At the the RPA on the volume (on r²SCAN's orbitals) level, Pd2Zr (space group I4/mmm, #139) shows a RPA atomic volume of 16.90 Å3/atom.
At the the RPA on the volume (on r²SCAN's orbitals) level, 1T-TiTe2 shows a RPA atomic volume of 26.91 Å3/atom. Experiment gives it a volume of 26.76 Å³/atom (diffraction).
According to the RPA on the volume (on r²SCAN's orbitals), chalcopyrite SnCdSb2 has a RPA atomic volume of 33.79 Å3/atom.